DFT results

1. ScAl3O6 (No. 6): mBJ (remark: doubtful) electron effective mass m* 2.63 mₑ
2. alpha-BeCl2 (Ibam), +1% biaxial strain in the (100) plane: DFT-HSE06 calculated lowest direct bandgap 8.153 eV
3. ordered Ge0.75Si0.25 (No. 166): DFT-PBEsol (remark: doubtful: the gap is so narrow that the bands may be inverted) electron effective mass m* 0.03 mₑ
4. In6P5As (No. 21): DFT-r2SCAN enthalpy of formation -0.37 eV/atom
5. Cu3Au-type TaIr3: DFT-r2SCAN cell volume per atom 14.9 Å³/atom [experiment: volume = 14.67 Å³/atom (diffraction)]
6. Ba2RuSnO6 (Fm-3m): DFT-PBE magnetic moment per atom 0.22 μB/atom
7. PtPdAu6 (No. 123), biaxial ε∥ = +2.4%, (001) plane: MACE-MPA-0 (machine-learned potential) energy relative to the unstrained structure 5.161 meV/atom, mean in-plane normal stress in the tension-positive convention 1.798 GPa
8. Pb2Ge (No. 225): PET-MAD-S 1.6 (machine-learned potential) (remark: without LO-TO splitting) top zone-centre optical mode 91 cm-1
9. BiSbSe3, two-dimensional crystal: DFT-r2SCAN electron effective mass m* 0.13 mₑ
10. InHgH2O2 (No. 5): AM05 DOS near EF (about ±0.2 eV) 0.167 states/eV per atom
11. FeNiGe (No. 194), +2.4% biaxial strain parallel to (11-20), zero out-of-plane strain: MACE-MPA-0 (machine-learned potential) energy relative to the unstrained structure 13.06 meV/atom, mean in-plane normal stress in the tension-positive convention 6.621 GPa
12. rutile TiO2 (No. 136), shear strain of +3% between the [001] and [100] directions: DFT-r2SCAN calculated electronic band gap 2.16 eV [experiment: unstrained TiO2 (rutile, P42/mnm): band gap = 3.05 eV (298 K)]
13. L12 LuAl3: DFT-r2SCAN DOS near EF (about ±0.2 eV) 0.296 states/eV per atom, polycrystalline shear modulus in the Voigt-Reuss-Hill approximation 74.82 GPa, Young's modulus (Voigt–Reuss–Hill average) 174.9 GPa, elastic tensor component C11 184.1 GPa, elastic tensor component C12 40.12 GPa, elastic tensor component C44 76.75 GPa
14. Ag4OS (No. 215): PBE0@PBE calculated electronic band gap 2.64 eV
15. phenacite-type Ge3N4: HSE06@PBE calculated lowest direct bandgap 3.138 eV
16. hexagonal CrTe: DFT-HSE06 (remark: not the ground state) magnetic moment per atom 0.00 μB/atom [experiment: saturation moment per atom = 1.23 μB (NiAs type)]
17. ordered In0.5Ga1.5O3 (No. 146), biaxial ε∥ = +1.2%, (0001) plane: DFT-PBEsol electron effective mass m* 0.19 mₑ
18. InSbTe3, two-dimensional crystal: PBE+D3 (remark: doubtful) ionisation energy 4.87 eV
19. ScF3 (Pm-3m): GW (G0W0 from PBE) calculated lowest direct bandgap 11.50 eV
20. Hf3Ti2N5 (C2/m), -1.5% biaxial strain in the (100) plane: PET-OMAD-S (machine-learned potential) cell volume per atom 10.4 Å³/atom
21. LiCo3O6 (No. 12), biaxial ε∥ = +2%, (001) plane: DFT-PBE maximum spin magnetic moment on a single atom 0.537 Bohr magnetons
22. SiSSe (P3m1), +2.25% shear strain between [1-100] and [0001]: PBE+D3(BJ) total (electronic + ionic) dielectric constant 13.6
23. LaLuO3 (No. 167), P = 8 GPa: revPBE+D3(BJ) electron effective mass m* 0.63 mₑ
24. NiSnNb2O8 (No. 12), +1% biaxial strain parallel to (001), zero out-of-plane strain: DFT-PBE maximum spin magnetic moment on a single atom 1.582 Bohr magnetons, energy relative to the unstrained structure 1.407 meV/atom, mean in-plane normal stress in the tension-positive convention 1.987 GPa